DFT-PBEsol predicts that ordered InP0.2As0.6Sb0.2 (Imm2) has a heat of formation of -0.15 eV atom⁻¹. SevenNet-0 (machine-learned potential) predicts that Cu2GeS3 (Cmc21) has a heat of formation of -0.33 eV atom⁻¹. When Cu2GeS3 (Cc) is measured, the formation enthalpy is -213.7 kJ/mol (298 K, EMF with Cu4RbCl3I2 solid electrolyte). DFT (r2SCAN) predicts that Co substituting for Rh (5-fold site) in La2Rh3ZnSi4 (P-4m2) (1 in 12) has an electronic DOS in a window of about ±0.4 eV centered on the Fermi energy of 0.577 states/eV per atom. AM05 predicts that a neutral C interstitial in SnSi7C8 (C2) (48-atom cell) has a calculated largest E_g near the Fermi energy of 0.494 eV and a calculated E_gap (HOMO-LUMO) of 0.114 eV. DFT-PBEsol gives a (110)-oriented C2Ta2Ti surface (C2/c) (4.4 Å film) a calculated electronic band gap of 0.00 eV. rVV10 gives Mo substituting for V (site 1 of 2) in VSb2Se4 (P-1) (1 in 4) an electronic DOS in a window of about ±0.4 eV centered on the Fermi energy of 0.530 states/eV per atom, a degree of spin polarisation around E_F of 36.59 %, a total spin moment per cell of 10.69 Bohr magnetons and a maximum local spin moment of 2.457 Bohr magnetons. DFT-PBEsol gives CCuMnY2 (P4/mmm) (remark: not the ground state) an electronic DOS in a window of about ±0.4 eV centered on the Fermi energy of 0.806 states/eV per atom, a degree of spin polarisation around E_F of -44.30 % and a maximum local spin moment of 1.518 Bohr magnetons. hybrid DFT (HSE06) gives the neutral Al vacancy (VAl) in AlFeO6Sr2 (P4/mmm) (40-atom cell) an electronic DOS in a window of about ±0.4 eV centered on the Fermi energy of 0.173 states/eV per atom, a degree of spin polarisation around E_F of 21.89 % and a maximum local spin moment of 3.051 Bohr magnetons. DFT (r2SCAN) gives the (10-10) surface of Y3RuIn3Ge2 (P-62m) (18.8 Å film) an electronic DOS in a window of about ±0.2 eV centered on the Fermi energy of 0.434 states/eV per atom. DFT-PBEsol predicts that a (100)-oriented Ba2FInO3 surface (P4/nmm) (6.2 Å film) has a surface energy σ of 0.77 J/m². DFT (r2SCAN) gives C2GaGeMo4 (P-6m2) a unit-cell edge length a of 3.104 Å and a cell parameter along the c axis of 12.74 Å. hybrid DFT (HSE06) gives a (100)-oriented Au4Pd2Ti surface (C2/m) (9.0 Å film) an electronic DOS in a window of about ±0.2 eV centered on the Fermi energy of 0.372 states/eV per atom. hybrid DFT (HSE06) predicts that a neutral P-on-In antisite (next to 4 As) in In2Al5P2As5 (Cm) (42-atom cell, from the pure elements) (remark: doubtful: it includes the strain energy of another functional's geometry) has a formation energy E_f of 2.37 eV. GAM predicts that a (10-10)-oriented MgPdY surface (P-62m) (12.8 Å film) (remark: doubtful: it includes the strain energy of another functional's geometry) has a surface energy σ of 1.37 J/m². DFT (r2SCAN) predicts that the neutral Sn vacancy (VSn) (site 1 of 5) in Ca3LaSn12 (P4/mmm) (32-atom cell) (remark: doubtful) has an electronic DOS in a window of about ±0.4 eV centered on the Fermi energy of 0.471 states/eV per atom. hybrid DFT (HSE06) gives AlCMoNb (P63mc) an electronic DOS in a window of about ±0.4 eV centered on the Fermi energy of 0.352 states/eV per atom.